formula & symmetry & case & functional & remark & result & observed \\
\hline
Ag₂CrO₄Ti & Imma & - & PBE+U & - & highest spin magnetic moment among all atomic sites 3.750 μB & - \\
hcp Al & - & -2.4% equibiaxial strain in (0001) & DFT (PBE) & - & lowest optical phonon frequency at Γ (imaginary shown as negative) 131.9 cm^-1 & - \\
Li₃Te₃Tl & Pm3̄m & - & DFT (PBEsol) & doubtful: it includes the strain energy of another functional's geometry & formation energy per atom -0.5 eV atom⁻¹ & - \\
ordered In₀.₅Al₀.₅Sb & P4̄m2 & - & DFT (PBE) & - & hole conductivity effective mass (directional harmonic mean) 0.104 mₑ & - \\
ScSi₂V & Pmn2₁ & +1% equibiaxial strain in (001) & DFT (PBE) & - & ΔE vs. the undeformed cell 2.536 meV per atom; average in-plane stress (tensile positive) 2.625 GPa & - \\
ordered NiSe₀.₅Te₀.₅ & P3̄m1 & at the lattice parameters of Cr₂SeTe & DFT (PBE) & - & highest spin magnetic moment among all atomic sites 0.616 μB & - \\
Mg3CoF8 & Cmmm & - & DFT (PBEsol) & - & magnetic moment 0.2 μB/atom & - \\
AlB2 & P6/mmm & on the lattice of MgB2 & r2SCAN meta-GGA & - & K0 117 GPa & unstrained AlB2 (P6/mmm): bulk modulus = 170 GPa \\
Sc2In3AlN6 & Fmmm & - & r2SCAN meta-GGA & - & effective mass of electrons 0.16 mₑ & - \\
NbTaN2 & P-6m2 & P-6m2 order with 62% unlike pairs & PET-MAD-S 1.6 (machine-learned potential) & - & formation energy per atom -1.4 eV atom⁻¹ & - \\
ordered Mg₀.₅Zn₀.₅O & R3̄m & - & DFT (PBEsol) & - & lowest optical phonon frequency at Γ (imaginary shown as negative) 166.6 cm^-1; average ε∞ 4.030 & - \\
BaSrHf2O6 & Fm-3m & - & DFT (PBEsol) & - & effective mass of electrons 0.45 mₑ & - \\
14H-CSi & - & under biaxial strain of -3.6% in the (0001) plane, other dimensions fixed & DFT (PBE) & - & effective mass of electrons 0.52 mₑ & unstrained CSi (alpha, wurtzite, P63mc): electron mass = 0.6 m_e (300 K) \\
Fe₄O₁₅Sr₆Y₂ & C2 & - & PBE+U & - & formation energy per atom -2.8 eV atom⁻¹ & - \\
F₄GaK & I4/mcm & - & SevenNet-0 (machine-learned potential) & - & cell volume per atom 16 Å³ per atom & F4GaK (Pnma): volume = 14.56 Å³/atom (diffraction) \\
SrTiO2Se & Pmm2 & at 2.5 GPa & PET-OMat-S (machine-learned potential) & without LO-TO splitting & top zone-centre optical mode 758 cm^-1 & - \\